First-principles data

When orthorhombic Ti<sub>3</sub>Zn<sub>2</sub>B<sub>5</sub> (space group Cmcm, No. 63) is calculated with PBE, the modulus of elasticity in shear is 120 GPa and the Young's modulus of elasticity is 290 GPa.
When γ-MgH2 (space group Pbcn) is calculated with r2SCANh, the mean atomic volume is 9.8 Å³/atom. Experiment gives MgH2 (P42/mnm) a volume of 10.27 Å³/atom (diffraction).
We ran r2SCAN on orthorhombic SrCoNi<sub>4</sub> (space group Cmmm, No. 65) and found that its largest atomic magnetic moment is 2.02 μ_B, its net magnetization is 0.53 T, its magnitude of the spin polarisation of the Fermi-level density of states is 65 % and its energy change from FM to the most stable non-FM ordering is 25 meV per magnetic atom.
When triclinic LuIr<sub>2</sub>Te<sub>4</sub>I<sub>3</sub> (space group P-1, No. 2) is calculated with r2SCAN+D4, the ρ is 7.02 g/cm³ and the decomposition energy ΔE<sub>d</sub> (compound minus competing phases) is 77 meV/atom.